{"formula": "Bi2O3", "sg": "C2/c, no. 15", "xc": "r²SCANh", "calculated band gap [eV]": 3.50, "measured": "Bi2O3 (monoclinic alpha (JCPDS 71-2274), P21/c): band gap = 2.79 eV (powder, UV-vis diffuse reflectance)"}
{"formula": "Sr6CaY2O9", "sg": "P-31m", "case": "spin-orbit: if heavy", "xc": "r2SCAN meta-GGA", "phonon-limited resistivity at 300 K along the best direction in r2SCAN, with any correction for spin-orbit coupling [μΩ cm]": 27.89, "ratio of the highest to the lowest resistivity by direction in r2SCAN, with any correction for spin-orbit coupling": 1.44, "phonon-limited resistivity at 77 K by Ziman's formula in r2SCAN, with any correction for spin-orbit coupling [μΩ cm]": 2.32, "rise of the phonon-limited resistivity with temperature at 300 K [% per K]": 0.420, "Drude lifetime of the electrons at 300 K in r2SCAN, with any correction for spin-orbit coupling [fs]": 13.1, "plasma energy in r2SCAN, with any correction for spin-orbit coupling [eV]": 3.46}
{"formula": "AlS", "sg": "P2/m, no. 10", "case": "temperature: 300", "xc": "r2SCAN meta-GGA", "lattice thermal conductivity along c at 300 K by the Boltzmann equation in r2SCAN [W/(m K)]": 5.19}
{"formula": "TcRaO3", "sg": "Pm-3m, no. 221", "xc": "r2SCAN meta-GGA", "net magnetic moment [μB/atom]": 0.00}